Calculated properties

According to G0W0 from r²SCAN, Bi2TeSe2 (space group R3m) (start: r²SCAN) has a least direct gap by G0W0 from r2SCAN of 1.05 eV and an excess of the least direct gap over the band gap by G0W0 from r2SCAN of 0.00 eV. As measured, Bi2TeSe2 (alloy, R-3m) has a band gap of 0.25 eV (ARPES at 10-80 K). At the G0W0 from r²SCAN level, LiNbO2 (lithium niobite) (space group P63/mmc) (start: r²SCAN) shows a least direct gap by G0W0 from r2SCAN of 2.46 eV and an excess of the least direct gap over the band gap by G0W0 from r2SCAN of 0.00 eV. At the G0W0 from r²SCAN level, LiCu2VSe4 (space group P-42m) (start: r²SCAN) shows a least direct gap by G0W0 from r2SCAN of 1.69 eV and an excess of the least direct gap over the band gap by G0W0 from r2SCAN of 0.17 eV. According to G0W0 from r²SCAN, Li4Al3NbO8 (space group R3m) (start: r²SCAN) has a least direct gap by G0W0 from r2SCAN of 3.25 eV and an excess of the least direct gap over the band gap by G0W0 from r2SCAN of 0.05 eV. According to G0W0 from r²SCAN, MgGa2O4 (magnesium gallate) (space group P213) has a least direct gap by G0W0 from r2SCAN of 5.47 eV and an excess of the least direct gap over the band gap by G0W0 from r2SCAN of 0.04 eV. According to G0W0 from r²SCAN, Rb4SnO4 (space group P212121) (start: r²SCAN) has a least direct gap by G0W0 from r2SCAN of 4.91 eV and an excess of the least direct gap over the band gap by G0W0 from r2SCAN of 0.09 eV. At the G0W0 from r²SCAN level, LiAl3GeSb2 (space group Imm2) (start: r²SCAN) shows a least direct gap by G0W0 from r2SCAN of 1.74 eV and an excess of the least direct gap over the band gap by G0W0 from r2SCAN of 0.41 eV. According to G0W0 from r²SCAN, Li2Ti3Pd2AuIn3 (space group Imm2) (start: r²SCAN) has a least direct gap by G0W0 from r2SCAN of 0.70 eV and an excess of the least direct gap over the band gap by G0W0 from r2SCAN of 0.09 eV.